First-principles data

crystal; space group; system; theory; remark; result
Cd9In14GeS32; C2/m; -; r2SCAN; -; "rigidity modulus 24 GPa; E 65 GPa"
KBaHO; P4/nmm; -; r2SCAN; -; B0 33 GPa
Hf18Si11N31; P-62m; -; r2SCAN; -; "D_calc 9.23 g/cc; energy relative to the most stable decomposition products 155 meV atom⁻¹; cohesive energy of the solid 6.72 eV atom⁻¹; DOS(EF) 0.10 per eV per atom"
LiZn3InS5; C2; sulfur-site phosphorus; r2SCAN+rVV10, against HSE06's band edges; -; "depth of the donor charge transition level from the CBM 2.06 eV; acceptor transition level of the dopant relative to the valence-band maximum 1.28 eV; depth of the defect's deepest level from the nearer band edge 1.28 eV"
Cs2InBTe5; Cc; -; r2SCAN+rVV10; -; calculated minimum vertical gap between the valence and conduction bands 1.71 eV
Ba5In3HfTa3O18; C2/m; -; r2SCAN; -; heat of formation -3.0 eV atom⁻¹
ordered BeTe0.25Se0.75; Pmm2; (010) face; r2SCAN+rVV10; -; surface energy γ 0.6 J/m2
Y23Ir20; P-1; -; r2SCAN; -; "D_calc 10.74 g/cc; energy relative to the most stable decomposition products 18 meV atom⁻¹; cohesive energy of the solid 6.37 eV atom⁻¹; DOS(EF) 0.37 per eV per atom"
Sr4SmAsS4; I4/m; -; the Hubbard-I limit (on PBEsol, with multiplets scaled to measurement); -; "f-ion oxidation state (Hubbard-I) 3; energy to transfer an electron from the valence band to the f shell (Hubbard-I) 1.8 eV"
Cu3Ti4Te8; P-3m1; (10-11) surface; r2SCAN; -; surface energy γ 0.3 J/m2
Sr2GaMoO5N; Cc; (130) surface; r2SCAN; -; surface energy γ 0.4 J/m2
KCr20S32; P2/m; -; r2SCAN; -; B0 53 GPa
Ir2Zn2B; Immm; -; BEEF-vdW; -; net spin moment 0.0 Bohr magnetons per atom
cubic antiperovskite Ca3GeO; -; -; r2SCAN; -; heat of formation -1.7 eV atom⁻¹
Pd12Cu3Sb4; I-43d; -; r2SCAN; -; "rigidity modulus 23 GPa; E 66 GPa"
Cu3Ti2Ta2O12; Pn-3; (310) surface; r2SCAN+U; may be polar; surface energy γ 1.5 J/m2